First-principles data

* Mg4Pt2PdAu (R-3m): rev-vdW-DF2 (remark: doubtful: the cell isn't fully relaxed) V/N 16.3 A^3/atom
* HfTi4C5 (R-3m, rhombohedral), uniaxially strained by -3% along [11-20]: PET-OMat-S (machine-learned potential) V/N 10.5 A^3/atom
* Cd3Mg5Se4Te4 (R3m, rhombohedral): r²SCAN V/N 30.6 A^3/atom
* FeCo2Ni (I-4m2), +0.8% biaxial strain in the (001) plane: DFT-LDA V/N 10.3 A^3/atom
* N (P63/mmc), -1% biaxial strain in the (0001) plane: DFT-LDA V/N 17.3 A^3/atom
* Na3NbSe2Te2 (Fmm2, orthorhombic): GGA-PBEsol V/N 28.0 A^3/atom
* C2H4N2Te2 (P2_1/c, monoclinic): r2SCAN+D3(BJ) V/N 16.0 A^3/atom
* MgCdHg2Se4 (P-1, triclinic), +1.2% (010) biaxial strain: GGA-PBEsol V/N 25.6 A^3/atom
* C10H10O4Te2 (P-1, triclinic): r2SCAN+D3(BJ) V/N 11.2 A^3/atom
* C44H34N2S6 (P-1, triclinic): DFT-LDA V/N 9.2 A^3/atom
* TiO2 (P6_222, hexagonal), starting from the P3221 structure: AM05 V/N 19.8 A^3/atom; vs observed: TiO2 (P42/mnm): volume 10.39 Å³/atom (diffraction)
* In3Au2Sb5 (C2/m, monoclinic): PET-MAD-S 1.6 (machine-learned potential) V/N 26.2 A^3/atom
* MnCrB4 (P6/mmm): HSE (remark: doubtful) V/N 8.1 A^3/atom
* tetragonal CaTiO3 perovskite, -4.5% (001) biaxial strain: rigid-ion Morse (force field) V/N 10.7 A^3/atom; vs observed: unstrained CaTiO3 (I4/mcm): volume 11.76 Å³/atom (298 K, diffraction)
* Cs2NaP (P6_3/mmc, hexagonal): SevenNet-0 (machine-learned potential) V/N 37.9 A^3/atom
* NpAu2Ge2 (I4/mmm, tetragonal): r²SCAN (remark: not the ground state) V/N 20.2 A^3/atom
* TiCu2Ga5 (I4/mmm, tetragonal), +0.5% (001) biaxial strain: GGA-PBEsol V/N 14.4 A^3/atom
* Nb2AuC (P6_3/mmc, hexagonal), +1% (11-20) biaxial strain: r²SCAN V/N 15.1 A^3/atom
* CdSiSbAs (I2_12_12_1, orthorhombic): MACE-MPA-0 (machine-learned potential) V/N 27.9 A^3/atom
* Al2B2P3Sb (R3m): r²SCAN V/N 17.8 A^3/atom
* CoPt3Cu4 (C2/m, monoclinic): r²SCAN V/N 13.2 A^3/atom
* Sn3CGe2 (Imm2, orthorhombic), at 6 GPa: GGA-PBEsol V/N 21.9 A^3/atom
* CdZn2HgSe3Te (Cm, monoclinic), Cm configuration, 50% heteroatomic pairs: Stillinger-Weber (force field) V/N 26.7 A^3/atom
* Pd5Ag (C2/m, monoclinic): GGA-PBEsol V/N 14.9 A^3/atom
* V3Cr4 (R-3, rhombohedral), uniaxially strained by -0.5% along [0001]: GGA-PBEsol V/N 11.8 A^3/atom
* MnZn7 (R-3m): GGA-PBEsol V/N 13.5 A^3/atom
* Zr4MnPd3 (P4/mmm, tetragonal): r2SCAN+rVV10 V/N 17.7 A^3/atom
* GaBSi4P2 (I-4): r²SCAN V/N 17.5 A^3/atom
* GaAl3SbAs3 (P3m1, trigonal): PET-OMAD-S (machine-learned potential) V/N 24.3 A^3/atom
* Cd6S5Te (R3): r²SCAN V/N 26.9 A^3/atom
* U3Si (I4/mcm), +1.6% biaxial strain in the (100) plane: HSE V/N 19.0 A^3/atom; vs observed: unstrained U3Si (I4/mcm): volume 19.77 Å³/atom (diffraction)
* NaCuSe (P6_3/mmc, hexagonal): GGA-PBEsol V/N 19.8 A^3/atom; vs observed: NaCuSe (P4/nmm): volume 19.11 Å³/atom (diffraction)